First-principles data

Task: estimate the DFT-r2SCAN result for ScErO2 (R-3m).
Answer: average volume per atom 17 A^3/atom

Q: What does PET-OMAD-S (machine-learned potential) give for In5AsSb4 (R3m)?
A: The average volume per atom is 33 A^3/atom.

Q: What does GAM give for Sc2HfC2 (Immm)?
A: The average volume per atom is 15 A^3/atom.

Q: What does DFT-PBEsol give for CoB (P63/mmc)?
A: The average volume per atom is 8 A^3/atom.
Measurements on CoB (Pnma) find a volume of 7.86 Å³/atom (diffraction).

Q: What does mBEEF give for L10 PdCo (remark: not the ground state)?
A: The average volume per atom is 13 A^3/atom.

Task: estimate the DFT (LDA) result for CaLi2OSe (P4/mmm).
Answer: average volume per atom 15 A^3/atom

Task: estimate the MACE-MPA-0+D3(BJ) (machine-learned potential) result for Mg4Rb2KCsP4 (I4mm) (biaxially strained by +2% in the (100) plane).
Answer: average volume per atom 26 A^3/atom

Q: What does DFT (LDA) give for CuV3 (Cmmm) (pressure: 20 GPa)?
A: The average volume per atom is 11 A^3/atom.

Q: What does DFT-r2SCAN give for InScGaN3 (Imm2)?
A: The average volume per atom is 11 A^3/atom.

Q: What does MS-B86bl give for Zn2LaP2 (I4/mmm)?
A: The average volume per atom is 19 A^3/atom.

Task: estimate the DFT (LDA) result for Ca3As2P (P-62m).
Answer: average volume per atom 24 A^3/atom

Q: What does HSE06+D3(BJ) give for C5P4 (R3c) (pressure: 1.5 GPa)?
A: The average volume per atom is 18 A^3/atom.

Q: What does HSE12s give for V2ZrScP2 (I4mm)?
A: The average volume per atom is 15 A^3/atom.

Q: What does SG4 give for Ga3Rh6ZrHf2 (Immm)?
A: The average volume per atom is 15 A^3/atom.

Q: What does DFT-r2SCAN give for dihafnium nitride (I41/amd)?
A: The average volume per atom is 16 A^3/atom.

Task: estimate the rMS-RPBEl result for Pt2BaP4 (Immm).
Answer: average volume per atom 20 A^3/atom

Task: estimate the DFT-r2SCAN result for FeLa3Sb (P4mm).
Answer: average volume per atom 29 A^3/atom

Task: estimate the r2SCAN+D4 result for AgCu3Cl4 (I-42m) (biaxially strained by -0.8% in the (001) plane).
Answer: average volume per atom 21 A^3/atom

Q: What does r2SCAN+D3(BJ) give for platinum diselenide (R-3m) (pressure: 2 GPa)?
A: The average volume per atom is 21 A^3/atom.
In the lab, PtSe2 (P-3m1) at ambient pressure shows a volume of 20.18 Å³/atom (diffraction).

Q: What does DFT-r2SCAN give for GaAl2Sb3 (Imm2)?
A: The average volume per atom is 29 A^3/atom.

Q: What does PET-OMat-S (machine-learned potential) give for InTaSe4 (P2/c)?
A: The average volume per atom is 26 A^3/atom.

Q: What does HSE03 give for AgCNS (Cm)?
A: The average volume per atom is 24 A^3/atom.
In the lab, AgCNS (C2/c) shows a volume of 18.00 Å³/atom (293 K, diffraction).

Task: estimate the DFT-r2SCAN result for K2CuIrH6 (P-3m1) (-0.5% biaxial strain in the (0001) plane).
Answer: average volume per atom 14 A^3/atom

Q: What does AM05 give for CdZrMg (P4/nmm)?
A: The average volume per atom is 21 A^3/atom.

Task: estimate the HISS result for Al2In2NP3 (Pmm2) (-1.5% uniaxial strain parallel to [010]).
Answer: average volume per atom 19 A^3/atom

Q: What does DFT-PBEsol give for Ir4Co (I4/m)?
A: The average volume per atom is 13 A^3/atom.

Q: What does DFT-PBEsol give for InCu2Mg3 (P4/mmm)?
A: The average volume per atom is 17 A^3/atom.

Q: What does DFT-PBEsol give for Ta2ZrTiGe2 (I4mm)?
A: The average volume per atom is 17 A^3/atom.

Q: What does PBEsol+D3 give for Mg2SrAsP (P-3m1) (2/2 superlattice)?
A: The average volume per atom is 23 A^3/atom.

Task: estimate the DFT-HSE06 result for CsNaZnS2 (C2/c).
Answer: average volume per atom 27 A^3/atom

Q: What does PET-MAD-S 1.6 (machine-learned potential) give for beryllium sulfate (I-4)?
A: The average volume per atom is 12 A^3/atom.
As measured, BeSO4 (I-4) has a volume of 11.59 Å³/atom (diffraction).

Task: estimate the SevenNet-0 (machine-learned potential) result for hexagonal close-packed aluminum (+1.6% uniaxial strain parallel to [0001]).
Answer: average volume per atom 17 A^3/atom
In the lab, unstrained Al (Fm-3m) shows a volume of 16.60 Å³/atom (diffraction).